First-principles data

- KInTe$_{2}$ [I4/mcm, tetragonal]: DFT (PBEsol) hole mass (harmonic mean over directions) 0.573 m_e
- Mg$_{3}$SbBi [P3m1, trigonal]: MACE-MPA-0 (machine-learned potential) volume 28.0 Å³/atom
- In$_{4}$Se$_{3}$S [P$\bar{3}$m1, trigonal], P$\bar{3}$m1 ordering, 0% unlike pairs: PBEsol+D3(BJ) (remark: doubtful: it includes the strain energy of another functional's geometry) energy relative to the P3m1 order -0.668 meV/atom
- InAlAs$_{2}$ [P3m1, trigonal], under uniaxial strain of +1.2% in the [0001] direction: optB88-vdW (remark: doubtful: it includes the strain energy of another functional's geometry) energy relative to the unstrained cell -2.802 meV/atom
- Ag$_{2}$V$_{3}$S$_{6}$Te [P$\bar{6}$2m, hexagonal]: DFT (PBEsol) energy of formation -0.83 eV/atom
- hexagonal perovskite rubidium nickel chloride: PET-OMat-S+D3(BJ) (machine-learned potential) volume 24.1 Å³/atom; vs experimental value: volume = 24.74 Å³/atom (diffraction)
- Ge$_{3}$Si$_{5}$ [Cmm2, orthorhombic], under uniaxial strain of +1.6% in the [010] direction: r2SCAN meta-GGA (remark: without LO-TO splitting) top optical phonon 490 cm-1
- NbRu$_{2}$Ti [Fm$\bar{3}$m, cubic]: DFT (PBEsol) (remark: doubtful) density of states within about 0.2 eV of the Fermi level 0.838 states/eV per atom
- Pb$_{2}$SSe [P4/mmm, tetragonal]: WC volume 27.5 Å³/atom
- VGe$_{2}$Sb [R3m, rhombohedral]: DFT (PBEsol) lattice constant a 3.636 Å, lattice constant c 20.08 Å, density 6.889 g/cm³, mean distance to the nearest neighbour 2.574 Å, shortest distance from V to its first shell of neighbours 2.521 Å, longest distance from V to its first shell of neighbours 2.838 Å
- HfZrO4 [P4/nbm], on the lattice of HfTiO4: r2SCAN meta-GGA mean electron mass 0.81 m_e
- Ba$_{2}$ScNbO$_{6}$ [Pmm2, orthorhombic]: rSCAN volume 14.1 Å³/atom